Computed values

2H-LiNbS2 (P63/mmc), (11-20) surface, 8.3 Å film | DFT (LDA) | ionization potential: 4.2 eV
trigonal SrZn2AsSb (P3m1, #156) | DFT (PBEsol) | atomic volume: 24 Å³ per atom
trigonal InGaN2 (P3m1, #156), B_Ga defect, 1/9 substitution | DFT (PBE) | unit cell dimension a: 3.361 angstrom | length of lattice vector c: 5.517 angstrom | ⟨d_NN⟩ (dopant site, 4-fold coordination): 1.707 angstrom | change in cell volume per atom: -2.921 %
HfMo2 (Fd-3m), Zr substituting for Hf, 1 in 8 | DFT (PBEsol) | D(E) averaged from about 0.4 eV below to about 0.4 eV above E_F: 0.577 states/eV per atom
PtCoO2 delafossite, (11-20) surface plane, 8.4 Å thick | DFT (r2SCAN) | D(E) averaged from about 0.2 eV below to about 0.2 eV above E_F: 0.385 states/eV per atom
Si | DFT (PBEsol) | atomic volume: 20 Å³ per atom [expt.: volume = 20.02 Å³/atom (300 K, diffraction)]
wolframite-type ScTaO4 (P2/c, #13) | DFT (PBE) | calculated bandgap energy: 4.0 eV
rhombohedral Mg4CdS5 (R3m, #160), (11-20) surface plane, 6.1 Å thick | MACE-MPA-0 (machine-learned potential) | surface energy: 0.5 J m-2
trigonal NbWS3Se (P3m1, #156), Se_W^× defect, cell size N_atoms = 24 | DFT (LDA) | D(E) averaged from about 0.4 eV below to about 0.4 eV above E_F: 0.506 states/eV per atom
Si2GeC (P-4m2) | DFT (PBE) | volumetric mass density: 3.827 g/cm3 | average nearest-neighbor distance: 2.078 angstrom | average distance from Ge to its 4 nearest neighbors: 2.330 angstrom | average distance from C to its 4 nearest neighbors: 1.994 angstrom
InGaSSe (P-3m1), sheet, 3 layers | r2SCAN+rVV10 (remark: doubtful) | ionization potential: 5.9 eV
cubic Li2PtSb (F-43m, #216), V_Pt^× defect, cell size N_atoms = 32 | DFT (PBE) | D(E) averaged from about 0.4 eV below to about 0.4 eV above E_F: 0.312 states/eV per atom
2H graphite (C), 2D sheet, 1 layer thick | r2SCAN+rVV10 (remark: doubtful: differences from other cells or methods may come from unequal k-meshes, smearings or other settings; without LO-TO splitting) | ω_max(Γ): 1599 cm⁻¹
monoclinic SnGeSi18 (Cm, #8) | MACE-MPA-0 (machine-learned potential) | polycrystalline P-wave velocity: 7.237 km/s | aggregate shear-wave velocity V_S: 4.049 km/s | elastic Debye temperature θ_D: 484.4 K
hexagonal WAsBr (P6_3mc, #186) | r2SCAN+rVV10 | harmonic mean of the directional hole effective masses: 1.846 m_e
MgO, (001) surface plane, 6.3 Å thick | PBE+D2 | ionization potential: 5.2 eV [expt.: MgO (Fm-3m): ionisation energy = 9.1 eV (UPS)]
SnO (Pmn21), sheet, 4 layers | DFT (LDA) | ionization potential: 5.2 eV [expt.: SnO (P4/nmm): ionisation energy = 4.65 eV (film, p-type, measured in air, photoelectron spectroscopy in air)]
orthorhombic InGaP2 (Pmn2_1, #31), (100) surface plane, 8.0 Å thick | DFT (PBEsol) | surface energy: 0.7 J m-2
tetragonal AlInSb2 (P-4m2, #115) | AM05 (remark: doubtful: it includes the strain energy of another functional's geometry) | mixing energy relative to InSb and AlSb in the F-43m structure: 8.066 meV/atom
KGaF4 (I-4m2), (100) surface, 14.9 Å film | hybrid DFT (HSE06) (remark: doubtful: the result may owe much to the strain of another method's geometry) | calculated lowest direct bandgap: 7.058 eV
rhombohedral MgZrN2 (R-3m, #166), (10-10) surface plane, 5.6 Å thick | DFT (PBE) | average nearest-neighbor distance: 2.011 angstrom | film thickness t from the outermost nuclear positions: 4.381 angstrom | minimum distance between any two atoms: 1.949 angstrom
hexagonal Ti3AgS3 (P6_3/mmc, #194), (0001) surface plane, 4.5 Å thick | DFT (LDA) | D(E) averaged from about 0.2 eV below to about 0.2 eV above E_F: 0.876 states/eV per atom
tetragonal NbGeSb (P4/nmm, #129), (100) surface plane, 3.7 Å thick | DFT (PBEsol) | average nearest-neighbor distance: 2.651 angstrom | film thickness t from the outermost nuclear positions: 1.890 angstrom | minimum distance between any two atoms: 2.588 angstrom
Cu3Au-type VPt3 | DFT (PBEsol) | D(E) averaged from about 0.4 eV below to about 0.4 eV above E_F: 1.060 states/eV per atom | spin polarization around the Fermi energy: 67.88 % | maximum local spin moment: 1.428 μ_B [expt.: VPt3 (phase not stated): ordered moment = 1 μB (for V, 1.7 K, atomically ordered)]
orthorhombic CdHgZnSe3 (Imm2, #44), Bi_Hg defect, 1/5 substitution | DFT (PBE) (remark: doubtful: it includes the strain energy of another functional's geometry) | ΔE_sub: 1.0 eV
hexagonal ZnS, (10-10) surface plane, 9.8 Å thick | HSE06@PBE | calculated bandgap energy: 3.5 eV [expt.: bulk ZnS (2H, P63mc): band gap = 3.91 eV (2 K, gap at Gamma)]
tetragonal Sc3InN4 (P4/mmm, #123), Si_In defect, 1/4 substitution | DFT (PBEsol) | unit cell dimension a: 3.164 angstrom | length of lattice vector c: 8.998 angstrom | ⟨d_NN⟩ (dopant site, 6-fold coordination): 2.057 angstrom | change in cell volume per atom: -2.644 %
monoclinic Ge2Bi2Te5 (Cm, #8) | DFT (PBEsol) | average distance from Bi to its 6 nearest neighbors: 3.100 angstrom
orthorhombic Al3PAsSb (Imm2, #44) | PBE+D3(BJ) (remark: doubtful: it includes the strain energy of another functional's geometry) | formation energy per atom: -0.3 eV/atom
greenockite (CdS), (11-20) surface plane, 6.2 Å thick | PBEsol+D3 | EA: 3.7 eV [expt.: CdS (P63mc): electron affinity = 4.5 eV (n-type)]
tetragonal FeRu (P4/mmm, #123), (110) surface plane, 9.1 Å thick | DFT (LDA) (remark: doubtful: it includes the strain energy of another functional's geometry) | surface energy: 3.6 J m-2
orthorhombic PtPdGeSi (Pmn2_1, #31), (100) surface plane, 3.6 Å thick | DFT (PBE) | surface energy: 0.9 J m-2